First-principles data

## Cd5S2SeTe2 (space group R3m, no. 160)
DFT-PBEsol results
V/N: 29.0 A^3/atom

## Zn2NiHf (space group F-43m, no. 216)
DFT-PBEsol results
V/N: 14.2 A^3/atom

## Sc4AlC2Sb (space group P-6m2)
MACE-MPA-0 (machine-learned potential) results
V/N: 17.9 A^3/atom

## HfZr2N3 (space group Immm, no. 71)
r2SCAN+D3(BJ) results
V/N: 11.8 A^3/atom

## ZnTe (zinc telluride), +2.4% uniaxial strain along [001]
DFT-PBEsol results
V/N: 28.1 A^3/atom
lab value: unstrained ZnTe (F-43m): volume 28.22 Å³/atom (diffraction)

## Nb2SrBa3O9 (space group P-3m1, no. 164), -4.5% biaxial strain in the (10-10) plane
SevenNet-0 (machine-learned potential) results
V/N: 15.6 A^3/atom
lab value: unstrained Nb2SrBa3O9 (P63/mmc): volume 16.33 Å³/atom (diffraction)

## In3GaP4 (space group Pmm2)
r2SCAN+D4 results
V/N: 24.0 A^3/atom

## Bi2Mg2Sr (space group P-3m1, no. 164)
DFT-HSE06 results
V/N: 32.0 A^3/atom